Calculations on BaSrZr2O6 (Imm2) with PBE+U yield a calculated band gap of 3.48 eV. Calculations on Ga1 In1 N4 Sc2 (Pmm2) (biaxially strained by +1% in the (001) plane) with SCAN yield a calculated band gap of 1.94 eV. With GGA-PBE, we obtain for CuInPCl (P2/m) (at 3 GPa) a calculated band gap of 0.00 eV. With GGA-PBE, we obtain for Al2 Ga1 N4 Sc1 (Pm) a calculated band gap of 3.30 eV. Calculations on SnGeS4 (P-3m1) (on the lattice of SnGeSe4) with HSEsol yield a calculated band gap of 1.13 eV. Calculations on GePb3C3Sn (Pm) (-1% biaxial strain in the (100) plane) with GGA-PBE yield a calculated band gap of 0.00 eV. Calculations on O6 Sr2 Ti1 Zr1 (P4/mmm) with HSE06 hybrid DFT yield a calculated band gap of 3.78 eV. With GGA-PBEsol, we obtain for Au1 In1 O1 (P-42m) (under an applied pressure of 4 GPa) a calculated band gap of 0.00 eV. With r2SCAN meta-GGA, we obtain for As5 Ga8 P3 (P2) (-2.25% axial strain in the [100] direction) a calculated band gap of 1.35 eV. Calculations on 2H-CuGaO2 (P63/mmc) (+0.8% biaxial strain in the (0001) plane) with HSE06+D3(BJ) yield a calculated band gap of 2.17 eV. As measured, unstrained CuGaO2 (Pna21) has a band gap of 1.47 eV (powder, diffuse reflectance absorption edge). With revTPSS, we obtain for AlVO4 (I-4m2) a calculated band gap of 0.60 eV. With mBJ, we obtain for 24R-silicon carbide ((0001) in-plane biaxial strain of +3%, no out-of-plane cell relaxation) a calculated band gap of 2.53 eV. In experiments on unstrained SiC (24R, R3m), the band gap is 2.73 eV (indirect, exciton energy gap (exciton binding energy not added), low temperature, optical absorption and luminescence). With revPBE, we obtain for Ca1 Hf2 Pb2 (P4/nmm) (lattice parameters set to CaTi2Pb2 values) a calculated band gap of 0.00 eV. With GGA-PBE, we obtain for Sb3 Sc1 Se1 Te2 (R3m) (biaxially strained by -2% in the (10-10) plane) a calculated band gap of 0.00 eV. With GGA-PBEsol, we obtain for a sheet of Re1 S3 Se1 W1 (lattice parameters set to NbWS3Se values) a calculated band gap of 0.00 eV. Calculations on α-GeSe (Pnma) (-3% biaxial strain in the (100) plane, other dimensions held) with DFT-LDA yield a calculated band gap of 0.00 eV. Experimentally, unstrained GeSe (Pnma) has a band gap of 1.0 eV (single crystal, optical absorption).